HSE06@PBE run on indium gallium aluminum nitride (In3GaAl2N6) (Cm) finished: theoretical band gap = 1.8 eV
PET-MAD-S 1.6 (machine-learned potential) run on osmium lithium silicide (Os4Li3Si3) (C2/m) finished: Voigt–Reuss–Hill shear modulus = 84.54 GPa, VRH-averaged elastic modulus E = 217.6 GPa, ν (Hill average) = 0.287, longitudinal wave velocity of the polycrystalline aggregate = 4.887 km s⁻¹, transverse elastic wave velocity in the polycrystal = 2.671 km s⁻¹, Debye characteristic temperature from elastic data = 385.9 K
PBE run on titanium vanadium oxide (TiVO3) (R-3), biaxial ε_∥ = +1%, (0001) plane (remark: not the ground state) finished: magnetization M = 0.3 μ_B/atom
r2SCAN run on sodium chromium oxide (Na2CrO4) (Cmcm) finished: volume per atom = 14 Å3/atom [experiment: volume 13.84 Å³/atom (diffraction)]
PBEsol run on perovskite-type RbNbO3 (Amm2), -2.4% [001] uniaxial strain (remark: without LO-TO splitting) finished: maximum zone-center phonon frequency (no LO-TO splitting) = 556 cm⁻¹
PBE run on L12 Pt3Pb (Pm-3m) finished: volume per atom = 18 Å3/atom [experiment: volume 16.71 Å³/atom (diffraction)]
PET-OMat-S (machine-learned potential) run on Fe-Pt-Co compound Fe3Pt2Co3 (P-4m2), biaxial ε_∥ = +1%, (001) plane finished: strain energy per atom = 1.606 meV/atom, half-trace of the in-plane stress tensor (compression negative) = 1.981 GPa
LDA run on GeSb2S2Te2 (I-4m2) finished: theoretical band gap = 0.0 eV
rev-vdW-DF2 run on tungsten carbide (WC) (F-43m) finished: volume per atom = 13 Å3/atom [experiment: WC (P-6m2): volume 10.32 Å³/atom (diffraction)]
LDA run on Mn-Cr-Ga compound MnCrGa2 (Fm-3m), applied [110]–[001] shear of +1.5% finished: magnetization M = 1.0 μ_B/atom
PET-OMat-S (machine-learned potential) run on zirconium titanium nitride (ZrTi4N5) (R-3m) finished: bulk modulus = 263 GPa
r2SCAN run on CsCl-type LiHg (Pm-3m), +1.5% [110] uniaxial strain finished: softest optical mode frequency at q = 0 (negative if unstable) = 256.9 cm⁻¹
LDA run on rhenium telluride (ReTe2) (P-3m1) finished: density of states within about 0.2 eV of the Fermi energy = 0.845 states/eV per atom, average v_F = 2.921 10⁵ m/s, spin polarization near E_F = 29.57 %, maximum local spin moment = 0.826 μ_B, E − E_2H = 121.2 meV/atom
SevenNet-l3i5 (machine-learned potential) run on magnesium zinc oxide (MgZn2O3) (P3m1), P3m1 ordering, 17% unlike pairs finished: heat of formation = -1.8 eV/atom
PET-OMat-S (machine-learned potential) run on L10 PtMn, +3% [001] uniaxial strain (remark: doubtful: it relaxed to a cell whose proportions differ from the given one's by over 8%) finished: strain energy per atom = 4.846 meV/atom, stress along the uniaxial loading direction (positive for tension) = 3.408 GPa
PBE run on SiSn (P3m1) finished: density of states within about 0.2 eV of the Fermi energy = 0.169 states/eV per atom